Formula & Symmetry & System & Method & Result & experimental value \\
\hline
LaFePtGe2 & I-4m2 & +3% biaxial strain in the (001) plane, other dimensions held & PBE & average DOS within approximately ±0.2 eV of the Fermi level 0.816 states/eV per atom; spin polarization near the Fermi level -37.66 %; highest spin moment of any atom 2.349 μB; strain energy per atom 21.52 meV atom⁻¹; avg. in-plane stress (+ = tension) 5.851 GPa & - \\
willemite-II Si3N4 & I-43d & at 8 GPa & PBEsol & volume per atom 9 Å^3/atom & Si3N4 (P63/m) at ambient pressure: volume = 10.40 Å³/atom (295 K, diffraction) \\
ordered Mg0.25Cd0.25Zn0.5O & P1, no. 1 & - & PBEsol & effective mass of electrons 0.18 m0 & - \\
SiO2 & P6422 & +2.4% uniaxial strain along [1-100], other dimensions held & Vashishta (force field) & strain energy per atom 2.019 meV atom⁻¹; σ_uniaxial (tensile > 0) 1.979 GPa & - \\